DFT (PBE) run on ScCo6Ge6 in P6/mmm finished: formation enthalpy = -0.34 eV atom⁻¹
a learned potential, which relaxed it where DFT didn't run on Li6Mn3Sc5S14 in P3m1 finished: volume V from ML-potential-only geometry optimization = 18.57 Å3/atom, energy of formation from structural optimisation using only a machine-learning force field = -1.721 eV atom⁻¹, distance to the convex hull for the structure optimised solely with a machine-learnt potential = 66 meV/atom
DFT (r2SCAN) run on tetragonal Fe4BeP in I422 finished: formation enthalpy = -0.24 eV atom⁻¹
DFT (r2SCAN) run on tetragonal Mn4Co2NiPd in P4/mmm finished: mass density = 8.22 g/cm^3, cohesive energy = 4.12 eV atom⁻¹, total density of states (TDOS) at EF = 0.41 per eV per atom
DFT (r2SCAN) run on monoclinic Ba2Cr2N5 in C2/c finished: volume = 15.9 Å3/atom
DFT (r2SCAN) run on tetragonal Cs2HgMnCl6 in P4/mmm finished: volume = 28.3 Å3/atom
r2SCANh run on Ba2CoRuO6 in P63mc finished: mass density = 6.73 g/cm^3
DFT (PBE) run on tetragonal TmCuAs2 in P4/nmm (remark: 4f moments left out) finished: magnetic moment = 0.00 μB/atom
DFT (r2SCAN) run on Zr3Mn2 in I4/mmm, no spin finished: formation enthalpy = 0.14 eV atom⁻¹
DFT (r2SCAN) run on MnRuAs in P4/nmm finished: mass density = 8.05 g/cm^3, formation energy with respect to competing phases = 34 meV/atom, cohesive energy = 4.48 eV atom⁻¹, total density of states (TDOS) at EF = 0.44 per eV per atom
DFT (PBE) run on orthorhombic ZnIn2S4 in Imma finished: volume = 22.0 Å3/atom; vs expt.: ZnIn2S4 (R3m): volume = 22.65 Å³/atom (diffraction)
DFT (r2SCAN) run on rhombohedral AgC4N3 in R-3c finished: formation enthalpy = 0.53 eV atom⁻¹
DFT (r2SCAN) run on rhombohedral EuSn(BO3)2 in R-3 (remark: the magnetic order is undecided) finished: maximum local magnetic moment = 6.75 μB, saturation magnetization = 0.68 T, absolute value of the spin polarization at EF = 83 %, energy advantage of parallel spin alignment over the best alternative arrangement = -1 meV per magnetic atom
r2SCAN+rVV10 run on tetragonal Ba2PdO2Cl2 in I4/mmm finished: calculated bandgap = 0.00 eV
DFT (r2SCAN) run on TaWB6 in P63/mmc finished: volume = 9.4 Å3/atom
DFT (r2SCAN) run on orthorhombic Ti2O3F in Imm2 finished: volume = 12.0 Å3/atom
G0W0@r2SCAN, before the exciton run on CsAgH2 in I-42d finished: calculated G0W0 band gap without excitonic effects = 3.62 eV
r2SCAN+U run on NaCrW2O8 in P2/c finished: mass density = 6.81 g/cm^3, formation energy with respect to competing phases = -8 meV/atom
DFT (r2SCAN) run on hexagonal ZrBe2P2 in P63/mmc finished: magnetic moment = 0.00 μB/atom
r2SCAN+rVV10 run on KVF3 in C2221 finished: calculated bandgap = 2.35 eV
DFT (PBE) run on Ti2MnCo5B2 in P4/mbm finished: magnetic moment = 0.51 μB/atom
r2SCAN+U+rVV10 run on orthorhombic Mo2Br3Cl3 in Amm2 finished: formation enthalpy = -1.06 eV atom⁻¹
r2SCAN+rVV10 run on tetragonal Ho5O5BrCl4 in P4/ncc finished: volume = 19.6 Å3/atom
DFT (PBE) run on hexagonal Sc4AlSn in P-6m2 finished: magnetic moment = 0.23 μB/atom